How well do first-principles methods describe gamma-Ag5Cd8?

Volume: calculated: r2SCAN+rVV10 18.9 Å³/atom; DFT-r2SCAN 19.32 Å³/atom | expt.: 19.00 Å³/atom (diffraction)
Formation energy: calculated: DFT-r2SCAN -0.064 eV/atom; r2SCAN+rVV10 -0.072 eV/atom | expt.: -76.1 kJ/mol, or -0.0607 eV/atom (formation enthalpy, 298 K)
Band gap: calculated: DFT-r2SCAN 0.00 eV; r2SCAN+rVV10 0.00 eV | expt.: 0 eV (metallic, no gap)